Q: What does r2SCAN+rVV10 give for Mn₅AsTe₈ [No. 156]?
A: The highest magnetic moment on any atom is 4.35 Bohr magnetons, the magnetic polarization J is 0.00 T and the energy gain of the FM state over the most stable alternative spin configuration is -145 meV per magnetic atom.

Q: What does r2SCAN give for NaCuMnS₂ [No. 10]?
A: The highest magnetic moment on any atom is 3.84 Bohr magnetons, the magnetic polarization J is 0.00 T and the energy gain of the FM state over the most stable alternative spin configuration is -346 meV per magnetic atom.

Q: What does r2SCAN give for Li2Mn2OS2 [I4/mmm]?
A: The highest magnetic moment on any atom is 3.91 Bohr magnetons, the magnetic polarization J is 0.00 T and the energy gain of the FM state over the most stable alternative spin configuration is -180 meV per magnetic atom.

Q: What does r2SCAN+U give for AgCoF₃ [No. 167]?
A: The highest magnetic moment on any atom is 2.64 Bohr magnetons, the magnetic polarization J is 0.00 T and the energy gain of the FM state over the most stable alternative spin configuration is -34 meV per magnetic atom.

Task: estimate the r2SCAN+U result for dibarium ferrite [No. 74].
Answer: highest magnetic moment on any atom 3.96 Bohr magnetons, magnetic polarization J 0.00 T and energy gain of the FM state over the most stable alternative spin configuration -268 meV per magnetic atom
In the lab, BaFeO2.5 (monoclinic vacancy-ordered perovskite, P21/c) shows an ordered moment of 3.8 μB (for Fe, 300 K, neutron powder diffraction).

Q: What does r2SCAN give for Li₅Ni₂NbO₈ [No. 7] (remark: the magnetic order is undecided)?
A: The highest magnetic moment on any atom is 0.86 Bohr magnetons, the magnetic polarization J is 0.00 T and the energy gain of the FM state over the most stable alternative spin configuration is -1 meV per magnetic atom.

Task: estimate the r2SCAN+U result for Na4Co3Ti2O10 [P-1].
Answer: highest magnetic moment on any atom 0.90 Bohr magnetons, magnetic polarization J 0.06 T and energy gain of the FM state over the most stable alternative spin configuration 1 meV per magnetic atom

Q: What does r2SCAN give for Fe5Co2Ga [P4/mmm]?
A: The highest magnetic moment on any atom is 2.89 Bohr magnetons, the magnetic polarization J is 2.13 T, the modulus of the electron spin polarization P(E_F) is 53 % and the energy gain of the FM state over the most stable alternative spin configuration is 200 meV per magnetic atom.

Task: estimate the r2SCAN result for spinel LiCrGeO₄ [No. 74].
Answer: highest magnetic moment on any atom 2.41 Bohr magnetons, magnetic polarization J 0.00 T and energy gain of the FM state over the most stable alternative spin configuration -19 meV per magnetic atom

Task: estimate the r2SCAN result for HfCo₅ [No. 191].
Answer: highest magnetic moment on any atom 1.83 Bohr magnetons, magnetic polarization J 1.14 T, modulus of the electron spin polarization P(E_F) 61 % and energy gain of the FM state over the most stable alternative spin configuration 119 meV per magnetic atom

Task: estimate the r2SCAN result for La₂MnSiN₄ [No. 82].
Answer: highest magnetic moment on any atom 3.61 Bohr magnetons, magnetic polarization J 0.00 T and energy gain of the FM state over the most stable alternative spin configuration -93.3 meV per magnetic atom

Q: What does r2SCAN give for Na₂TcF₆ [No. 164]?
A: The highest magnetic moment on any atom is 1.71 Bohr magnetons, the magnetic polarization J is 0.00 T and the energy gain of the FM state over the most stable alternative spin configuration is -3 meV per magnetic atom.